W₉Re [P1̄, No. 2] by r²SCAN => calculated energy band gap 0.00 eV
In₂BrCl [Pmc2₁, No. 26] by HSE => calculated energy band gap 1.51 eV
BiMg₉In₁₅Sn₇N₃₂ [Cm, No. 8] by r²SCAN => calculated energy band gap 0.79 eV
rhombohedral perovskite LAO by HSE => calculated energy band gap 5.31 eV [measured: band gap = 5.6 eV (single crystal, optical measurement)]
RuC₃O₃Br₂ [C2/m, No. 12] by HSE => calculated energy band gap 3.47 eV
CdIn₃GeN₅ [C222₁, No. 20] by HSE => calculated energy band gap 0.87 eV
CsBeP [P6₃/mmc, No. 194] by HSE => calculated energy band gap 1.11 eV
PZT 25/75 [I4mm, No. 107] by G0W0 with spin-orbit coupling => calculated energy band gap 3.43 eV
Hf₃Ti₃Ge₂B [P6̄2m, No. 189] by r²SCAN => calculated energy band gap 0.00 eV
PbHfO₄ [Pnc2, No. 30] by HSE => calculated energy band gap 2.79 eV
Be₃Ga₈GeSi₂B₂As₁₆ [P4̄, No. 81] by G0W0 with spin-orbit coupling => calculated energy band gap 1.43 eV
WTe₃O₁₂ [R3̄, No. 148] by DD-RSH-CAM with spin-orbit coupling => calculated energy band gap 4.44 eV
Zn₂₀O₁₉ [Pm, No. 6] by HSE => calculated energy band gap 2.39 eV
Tl₃Ga₅O₁₂ [Cm, No. 8] by r²SCAN+rVV10 => calculated energy band gap 1.35 eV
CsK2LuNb2O8 [P-3] by G0W0 with spin-orbit coupling => calculated energy band gap 6.83 eV
LiB₁₃C₂ [Imma, No. 74] by rev-vdW-DF2 => calculated energy band gap 2.54 eV
Bi₂Ga₄O₉ [Pbam, No. 55] by G0W0 with spin-orbit coupling => calculated energy band gap 4.66 eV [measured: band gap = 2.75 eV (powder)]
Ca2BiScO6 [P21/c] by G0W0 with spin-orbit coupling => calculated energy band gap 4.31 eV
Ca₄Pd₃Pt [P4/mmm, No. 123] by r²SCAN => calculated energy band gap 0.00 eV
PaSb [Pm3̄m, No. 221] by r²SCAN+rVV10 => calculated energy band gap 0.00 eV
Mg₃Zn₂In₅N₅S₅ [Pmc2₁, No. 26] by r²SCAN => calculated energy band gap 0.97 eV
Ta₂SiC [P6₃/mmc, No. 194] by r²SCAN => calculated energy band gap 0.00 eV
V₂SiO₄ [Cmmm, No. 65] by HSE => calculated energy band gap 3.57 eV
CoNi₇Si₈ [P1̄, No. 2] by r²SCAN => calculated energy band gap 0.00 eV